Simulation summary

- Pb2K2Si2O7 in P-3, trigonal: GGA-PBE formation energy -2.1 eV/atom
- hexagonal La2O3 in P-3m1, trigonal, (0001) surface plane, 18.6 Å film: r²SCAN+rVV10 calculated band gap 4.3 eV; vs observed: bulk La2O3 (P-3m1): band gap = 5.5 eV (optical edge)
- NbMnO4 in I-4m2, tetragonal: GGA-PBE lattice constant a 3.928 Å, lattice constant c 9.621 Å, density 4.738 g/cm³, mean distance to the nearest neighbour 2.000 Å, shortest distance between two atoms 1.998 Å; vs observed: NbMnO4 (rutile, P42/mnm): density = 5.02 g/cm³ (293 K, pycnometry)
- TiMoN2 in C2/m, V substituting for Mo (site 3 of 3), 1 in 8: PET-OMat-S (machine-learned potential) substitution energy -1.2 eV
- Ga2Te2S in Cc, neutral Ga vacancy (next to 1 S and 3 Te), 40-atom cell: GGA-PBE mean outward shift of the defect site's first shell of neighbours -0.362 Å, largest shift of a host atom 1.224 Å
- LiCdPtSn in F-43m: DFT-LDA density of states within about 0.4 eV of the Fermi level 0.254 states/eV per atom
- Zn2MgO3 in Cmc21, orthorhombic: GGA-PBE lattice constant a 3.296 Å, lattice constant b 17.03 Å, lattice constant c 5.249 Å
- ordered In0.4Ga0.6Sb in Cm, monoclinic: GGA-PBEsol (remark: doubtful: it relaxed to a cell whose proportions differ from the given one's by over 8%) density of states within about 0.4 eV of the Fermi level 0.056 states/eV per atom
- TaSiC2 in P3m1, trigonal, neutral vacancy on the C sublattice (V_{C}) (site 4 of 6), 36-atom cell: GGA-PBE mean outward shift of the defect site's first shell of neighbours 0.267 Å, largest shift of a host atom 0.541 Å
- tetragonal WSi2 in I4/mmm, tetragonal, (110) surface plane, 15.9 Å film: r²SCAN+SOC work function 4.2 eV; vs observed: WSi2 (I4/mmm): work function = 4.62 eV
- C49 HfGe2, (001) surface plane, 9.4 Å film: r²SCAN mean distance to the nearest neighbour 2.631 Å, distance between the film's outermost nuclei 7.770 Å, shortest distance between two atoms 2.502 Å
- Al13Ge2P12As3 in Cm, monoclinic, close pair: GGA-PBE (remark: doubtful: the reference from which the result counts may be unsound) interaction energy of the pair (negative for attraction) -0.021 eV
- D024 Pd3Ti: GGA-PBE density of states within about 0.4 eV of the Fermi level 0.362 states/eV per atom
- GaAl2In3P3As3 in Cm, monoclinic, (010) surface plane, 12.3 Å film: GGA-PBEsol mean distance to the nearest neighbour 2.417 Å, distance between the film's outermost nuclei 10.83 Å, shortest distance between two atoms 2.324 Å
- WTaS4 in P-6m2, hexagonal, neutral interstitial F atom (F_{i}), 24-atom cell, from the pure elements: PET-MAD-S 1.6 (machine-learned potential) (remark: doubtful: it includes the strain energy of another functional's geometry) formation energy -0.3 eV
- Heusler LiPd2Ge in Fm-3m: r²SCAN lattice constant a 6.026 Å; vs observed: a = 6.008 Å (Heusler L21, 300 K, powder XRD)